Calculated properties

We ran TASK on SnPdU in P6$_{3}$/mmc and found that its magnetization M is 1.08 μ_B/atom.
When Pd$_{2}$Pt$_{3}$Co$_{2}$ in C2/m (spins ferromagnetic) is calculated with r2SCAN, the magnetization M is 0.82 μ_B/atom.
When Ni3Pt4Cu in P4/mmm is calculated with r2SCAN, the magnetization M is 0.52 μ_B/atom.
We ran LDA on CrCu2ZnN in P4/mmm and found that its magnetization M is 0.24 μ_B/atom.
We ran HSE06 on PuTl$_{2}$Cl$_{6}$ in P$\bar{3}$m1 and found that its magnetization M is 0.44 μ_B/atom.
In the lab, FeCo2Si (Heusler L2_1, Fm-3m) shows a saturation moment per atom of 1.5 μB (low temperature magnetometry). We ran r2SCAN on FeCo$_{2}$Si in P4$_{2}$/mmc and found that its magnetization M is 1.43 μ_B/atom.
When SnNiCo$_{2}$ in P4/mmm is calculated with r2SCAN (remark: doubtful: it relaxed to a cell whose proportions differ from the given one's by over 8%), the magnetization M is 0.83 μ_B/atom.
When RuScSrBaO$_{6}$ in F$\bar{4}$3m is calculated with BLYP (remark: not the ground state), the magnetization M is 0.29 μ_B/atom.
When SnVS$_{2}$Se$_{2}$ in C2/m is calculated with LDA, the magnetization M is 0.13 μ_B/atom.
When Ag$_{5}$Ni$_{4}$ in I4/mmm is calculated with r2SCAN+rVV10, the magnetization M is 0.25 μ_B/atom.
We ran r2SCAN+rVV10 on NiCo$_{5}$MoTa in P4/mmm and found that its magnetization M is 0.23 μ_B/atom.
We ran LDA on 1T-VTe2 in P-3m1 (-3% biaxial strain in the (0001) plane) and found that its magnetization M is 0.00 μ_B/atom.